{"formula": "Fe₇Pt₈Pd intermetallic", "sg": "Cmmm", "xc": "AM05", "magnetic moment [μB/atom]": 1.45}
{"formula": "ordered Sn₀.₇₅Ge₀.₂₅O₂", "sg": "Cmmm", "xc": "HSE06", "calculated band gap [eV]": 2.26}
{"formula": "CSi₃", "sg": "Pmn2₁", "xc": "PET-OMAD-S (machine-learned potential)", "formation energy [eV/atom]": 0.12}
{"formula": "zinc oxide ZnO", "sg": "F4̄3m", "xc": "PBE", "remark": "doubtful", "static dielectric constant": 12.0, "measured": "ZnO (P63mc): static permittivity 8.33"}
{"formula": "barium nickel sulfide BaNiS₂", "sg": "P4/nmm", "case": "uniaxial strain ∥ [110]: -1%", "xc": "vdW-DF2", "volume [Å³/atom]": 23.6, "measured": "unstrained BaNiS2 (P4/nmm): volume 21.82 Å³/atom (diffraction)"}
{"formula": "LiInO2", "sg": "I41/amd", "case": "+2.4% biaxial strain in the (100) plane", "xc": "PBEsol", "volume [Å³/atom]": 11.2}
{"formula": "indium telluride InTe", "sg": "R3m", "case": "pressurized to 1.5 GPa", "xc": "PBE+D3(BJ)", "volume [Å³/atom]": 33.0, "measured": "InTe (Fm-3m) at ambient pressure: volume 29.22 Å³/atom (diffraction)"}
{"formula": "Cl₆CuRb₂Sb", "sg": "P3̄m1", "xc": "PBEsol", "volume [Å³/atom]": 27.0}
{"formula": "Bi₂Ge₂Te₅", "sg": "R3m", "case": "+2.25% biaxial strain parallel to (0001), zero out-of-plane strain", "xc": "LDA", "energy relative to the unstrained cell [meV/atom]": 9.274, "mean in-plane stress, positive in tension [GPa]": 2.064}
{"formula": "titanium molybdenum nitride TiMoN₂", "sg": "C2/m", "xc": "r²SCAN", "volume [Å³/atom]": 9.8}
{"formula": "IrCo2Ni", "sg": "P21/m", "xc": "vdW-DF", "magnetic moment [μB/atom]": 0.97}
{"formula": "barium indium cobalt oxide Ba₃InCoO₆", "sg": "R3̄c", "xc": "PBE+U", "formation energy [eV/atom]": -2.44}
{"formula": "Mg2Pt3Zn", "sg": "R-3m", "xc": "MACE-MPA-0 (machine-learned potential)", "volume [Å³/atom]": 16.9}
{"formula": "PdNi₂ intermetallic", "sg": "Immm", "case": "ferromagnetic (110) planes stacked antiferromagnetically", "xc": "PBE", "remark": "doubtful", "density of states within about 0.4 eV of the Fermi level [states/eV per atom]": 1.964}
{"formula": "α-quartz SiO2", "sg": "P3221", "case": "+0.8% biaxial strain in the (0001) plane", "xc": "PBE0@PBE", "calculated band gap [eV]": 8.25, "measured": "unstrained SiO2 (quartz, P3121): band gap 9.0 eV (approximate)"}
{"formula": "InO₂S₂Sb", "sg": "Cmmm", "xc": "PET-MAD-S 1.6 (machine-learned potential)", "bulk modulus [GPa]": 89}
{"formula": "cobalt nickel selenide CoNiSe₂", "sg": "P3̄m1", "xc": "PBEsol", "density of states within about 0.2 eV of the Fermi level [states/eV per atom]": 0.850, "mean Fermi velocity [10⁵ m/s]": 3.278}
{"formula": "gallium phosphide GaP", "sg": "R3̄m", "case": "-2.4% (101̄0) biaxial strain", "xc": "CHGNet 0.3.0 (machine-learned potential)", "energy relative to the unstrained cell [meV/atom]": 5.819, "mean in-plane stress, positive in tension [GPa]": -1.743}
{"formula": "Cl₈Li₆Mg Suzuki phase", "xc": "PBEsol", "electron effective mass [m_e]": 0.42}
{"formula": "Rb2CaH4", "sg": "I4/mmm", "case": "-3% biaxial strain in the (110) plane, other dimensions held", "xc": "mBJ", "hole mass (harmonic mean over directions) [m_e]": 2.683}
{"formula": "La₂Ni₈AlGa intermetallic", "sg": "P6̄m2", "case": "shear strain of +2.25% between the [11̄00] and [0001] directions", "xc": "PBEsol", "density of states within about 0.4 eV of the Fermi level [states/eV per atom]": 0.680, "energy relative to the unstrained cell [meV/atom]": 1.437, "shear stress [GPa]": 1.419}
{"formula": "post-perovskite Ga₂O₃", "xc": "GFN1-xTB (tight binding)", "energy relative to the R-3c structure [meV/atom]": 236.2}
{"formula": "GeO₈Si₂Sn", "sg": "P2/m", "case": "-1.2% (001) biaxial strain", "xc": "PBE", "calculated band gap [eV]": 2.33}
{"formula": "trigonal Te", "case": "+2% (0001) biaxial strain", "xc": "PBE", "hole mass (harmonic mean over directions) [m_e]": 0.167, "energy relative to the unstrained cell [meV/atom]": 1.709, "mean in-plane stress, positive in tension [GPa]": 0.393, "measured": "unstrained Te (P3121): hole mass 0.19 m_e (density-of-states)"}